According to r²SCAN50, Hg_Zn in hexagonal Cd2ZnS3 (P6_3mc) (1 of 6 replaced) has a calculated widest DOS gap near the Fermi level E_F of 4.791 eV and a calculated gap between the highest occupied and lowest unoccupied levels of 4.791 eV.

According to LC-ωPBE, Ni substituting for Ge (site 1 of 2) in Ge (P43212) (1 in 48) (remark: doubtful) has a calculated widest DOS gap near the Fermi level E_F of 4.490 eV and a calculated gap between the highest occupied and lowest unoccupied levels of 4.490 eV.

At the DFT-HSE06 level, CuZn3InS5 (P1) shows a calculated widest DOS gap near the Fermi level E_F of 2.188 eV and a calculated gap between the highest occupied and lowest unoccupied levels of 2.188 eV.

At the DD-RSH-CAM level, Zr_Ti in ilmenite MgTiO3 (1 of 8 replaced) shows a calculated widest DOS gap near the Fermi level E_F of 6.898 eV and a calculated gap between the highest occupied and lowest unoccupied levels of 6.898 eV. Measurements on undoped MgTiO3 (R-3) find a band gap of 3.7 eV (298 K).

According to GW (G0W0@r²SCAN), Ge_Si in gittinsite (CaZrSi2O7) (1 of 6 replaced) has a calculated widest DOS gap near the Fermi level E_F of 7.285 eV and a calculated gap between the highest occupied and lowest unoccupied levels of 7.285 eV.

At the HSE12s level, Ga_Al^{×} (site 2 of 3) in monoclinic Ga3Al3N2P4 (Pm) (calculated in a cell of 24 atoms) shows a calculated widest DOS gap near the Fermi level E_F of 0.994 eV and a calculated gap between the highest occupied and lowest unoccupied levels of 0.994 eV.

At the HSE06+SOC level, In substituting for Sn in TlSn2Br5 (Fmmm) (1 in 8) shows a calculated widest DOS gap near the Fermi level E_F of 1.345 eV, a calculated gap between the highest occupied and lowest unoccupied levels of 1.025 eV, a total magnetization of the cell of 0.995 Bohr magnetons, a largest on-site spin moment of 0.402 Bohr magnetons and a maximum absolute m_orb over all atomic sites of 0.005 Bohr magnetons.

At the rev-vdW-DF2 level, hexagonal WO3 (P6/mmm) shows a calculated widest DOS gap near the Fermi level E_F of 0.651 eV and a calculated gap between the highest occupied and lowest unoccupied levels of 0.651 eV. Measurements on WO3 (hexagonal, P6/mmm) find an optical gap of 3.17 eV (nanostructure, hydrothermal nanosheet film grown with 20% ethanol, UV-Vis Tauc plot).

At the DFT-HSE06 level, Ge_Se in 2H beta-GaSe (1 of 16 replaced) (remark: doubtful) shows a calculated widest DOS gap near the Fermi level E_F of 0.784 eV. In the lab, undoped GaSe (P63/mmc) shows a band gap of 2.0 eV.

At the DFT (LDA) level, Cl substituting for Se (site 2 of 2) in Cd5Zn5S8Se2 (Cm) (1 in 4) shows a calculated widest DOS gap near the Fermi level E_F of 0.747 eV and a calculated gap between the highest occupied and lowest unoccupied levels of 0.000 eV.

At the WC level, Ca4PdN2 (Cmcm) shows a calculated widest DOS gap near the Fermi level E_F of 0.556 eV and a calculated gap between the highest occupied and lowest unoccupied levels of 0.556 eV.

According to HLE17, As_Ge in ilmenite-type MgGeO3 (1 of 8 replaced) has a calculated widest DOS gap near the Fermi level E_F of 2.571 eV and a calculated gap between the highest occupied and lowest unoccupied levels of 0.510 eV. Measurements on undoped MgGeO3 (Pbca) find an optical gap of 5.68 eV (polycrystal, 295 K, diffuse reflectance).

According to DFT-PBEsol, Pb_Al in delafossite AgAlO2 (R-3m) (1 of 7 replaced) has a calculated widest DOS gap near the Fermi level E_F of 0.706 eV and a calculated gap between the highest occupied and lowest unoccupied levels of 0.000 eV. Experimentally, undoped AgAlO2 (3-layer polytype, R-3m) has a band gap of 3.2 eV (powder, diffuse reflectance).

At the DD-RSH-CAM level, Se_Cl (12-fold site) in hexagonal Ba2SrCl6 (P-62m) (1 of 36 replaced) (remark: doubtful) shows a calculated widest DOS gap near the Fermi level E_F of 3.410 eV.

According to DFT-r2SCAN, a neutral H interstitial in CsNa2Bi (R-3m) (32-atom cell) has a calculated widest DOS gap near the Fermi level E_F of 0.588 eV and a calculated gap between the highest occupied and lowest unoccupied levels of 0.000 eV.

According to BEEF-vdW, Sr_Y in monoclinic YSc4AlN6 (P2/m) (1 of 4 replaced) has a calculated widest DOS gap near the Fermi level E_F of 0.515 eV and a calculated gap between the highest occupied and lowest unoccupied levels of 0.000 eV.